HfTiO4 (P4/mmm) by r²SCAN+D3(BJ)-ATM -> volume 10.0 Å³/atom
Zr$_{3}$Mo$_{3}$Si$_{2}$ (R32, No. 155), (0001)-plane biaxial strain: +2% by GGA-PBEsol -> strain normal to the (0001) plane -1.773 %
bct Sn (I4/mmm, No. 139) by MACE-MPA-0 (machine-learned potential) -> highest zone-centre vibration of the computed cell 88.78 cm⁻¹
K$_{2}$Ti$_{4}$Cr$_{2}$O$_{13}$ (C2/m, No. 12) by r²SCAN -> magnetic moment 0.19 μB/atom
MgAg$_{2}$SnS$_{4}$ (I$\bar{4}$, No. 82) by PET-OMAD-S (machine-learned potential) -> volume 23.2 Å³/atom
ordered Na$_{0.75}$Li$_{0.25}$S (P$\bar{3}$m1, No. 164) by GW (G₀W₀@PBE) -> calculated band gap 2.91 eV
NaIn5S8 (F-43m) by GGA-PBE -> bulk modulus 52 GPa
Ga2AlN3 (P3m1), +2% biaxial strain in the (0001) plane by r²SCAN -> electron effective mass 0.21 m_e
InAlO$_{3}$ (Cm, No. 8) by GGA-PBE (remark: doubtful) -> hole mass (harmonic mean over directions) 3.255 m_e
NaBiTi$_{2}$O$_{6}$ (Cmm2, No. 35), P = 4 GPa by HSEsol -> calculated smallest direct gap 3.984 eV [measured: Bi0.5Na0.5TiO3 (rhombohedral perovskite, R3c) at ambient pressure: band gap = 3.07 eV (powder, UV-vis absorption)]
B$_{6}$AlSb$_{7}$ (Cm, No. 8) by PET-OMat-S (machine-learned potential) -> bulk modulus 85 GPa
chalcocyanite (CuSO$_{4}$) by MACE-MPA-0 (machine-learned potential) -> volume 12.2 Å³/atom [measured: volume = 11.30 Å³/atom (diffraction)]
Li$_{8}$RhO$_{6}$ (P6$_{3}$cm, No. 185) by GGA-PBE -> formation energy -1.60 eV/atom
HfZr$_{2}$TiO$_{8}$ (P2/m, No. 10) by RPBE -> electron effective mass 1.29 m_e
GaIn$_{2}$P$_{2}$As (P3m1, No. 156) by DFT-LDA -> calculated smallest direct gap 0.378 eV
AuAgHg$_{6}$ (R$\bar{3}$m, No. 166) by GGA-PBE -> volume 25.8 Å³/atom